DFT results

According to evGW0@r2SCAN, Bi6S2Te7 (space group C2/m) (-4.5% biaxial strain in the (100) plane) has a calculated band gap Eg of 1.0 eV.
According to HSE12+SOC, AgSnBi (space group F-43m) has a calculated band gap Eg of 0.0 eV.
At the DFT (LDA) level, Hg3Zn3S4Se2 (space group P3m1) (-0.75% uniaxial strain along [11-20]) shows a calculated band gap Eg of 0.0 eV.
At the DFT-r2SCAN level, sodium monouranate (space group Pbam) (+1.5% shear strain between [100] and [010]) shows a calculated band gap Eg of 2.1 eV.
At the evGW0@r2SCAN level, Ba4YSbS8 (space group Cmmm) shows a calculated band gap Eg of 2.0 eV.
At the r2SCAN-L level, Zr3IrCu2Al3 (space group P-62m) (at 12 GPa) shows a calculated band gap Eg of 0.0 eV.
According to B1WC, RbZn4As3 (space group P4/mmm) has a calculated band gap Eg of 0.8 eV. As measured, RbZn4As3 (P4/mmm) has a band gap of 0.58 eV (polycrystal, Arrhenius fit of intrinsic resistivity above 595 K).
At the DFT-HSE06 level, V2W4C3N3 (space group P3m1) shows a calculated band gap Eg of 0.0 eV.
At the rMS-RPBEl level, Mo3Pt2 (space group P63/mmc) shows a calculated band gap Eg of 0.0 eV.
According to DFT-HSE06, Cd4Hg2SeTe5 (space group Cm) has a calculated band gap Eg of 0.8 eV.
At the DFT-HSE06 level, TlAlPo2 (space group I4/mcm) (+3% biaxial strain in the (001) plane) shows a calculated band gap Eg of 0.6 eV.
At the HISS level, YPd5Al4 (space group P4/mmm) shows a calculated band gap Eg of 0.0 eV.
At the DFT-HSE06 level, Rh5Cu2 (space group Immm) (-1.2% uniaxial strain along [001]) shows a calculated band gap Eg of 0.0 eV.
According to rev-vdW-DF2, WNb3S7Te (space group Pm) (+2.4% biaxial strain in the (001) plane, other dimensions held) has a calculated band gap Eg of 0.0 eV.
At the SCAN+rVV10 level, Cd3Y4Fe2 (space group P2/m) (spins alternating (010) planes) shows a calculated band gap Eg of 0.0 eV.
At the DD-RSH-CAM level, AlBiO3 (space group C2/m) shows a calculated band gap Eg of 4.4 eV.
At the DFT-HSE06 level, NaCu2VS4 (space group P-42m) (-1.2% uniaxial strain along [110]) shows a calculated band gap Eg of 2.0 eV.
At the HSE06+D3(BJ) level, TiP2O6F2 (space group P-3) shows a calculated band gap Eg of 4.9 eV.
At the DFT-HSE06 level, Tl2PbBr4 (space group C2/m) (-3.6% uniaxial strain along [100], other dimensions held) shows a calculated band gap Eg of 2.8 eV.
According to vdW-DF3-opt2, Pb4Cu4TeSSe4 (space group P-1) (-1.2% biaxial strain in the (100) plane) has a calculated band gap Eg of 0.0 eV.
According to r2SCANh, magnesium orthosilicate (space group P-3m1) (-2.4% biaxial strain in the (0001) plane, other dimensions held) has a calculated band gap Eg of 6.8 eV. When unstrained Mg2SiO4 (forsterite, olivine, Pnma) is measured, the band gap is 8.8 eV (approximate).
According to DFT-HSE06, Mg3Hg5S8 (space group R3m) (at 3 GPa) has a calculated band gap Eg of 1.4 eV.
At the DFT-HSE06 level, MgTeMoO6 (space group P21212) (+1% biaxial strain in the (001) plane) shows a calculated band gap Eg of 4.2 eV.
At the PBEsol+D3(BJ) level, LaSO (space group Cmce) (-3.6% biaxial strain in the (010) plane) shows a calculated band gap Eg of 1.4 eV. As measured, unstrained LaSO (Cmce) has a band gap of 2.56 eV (powder, diffuse reflectance).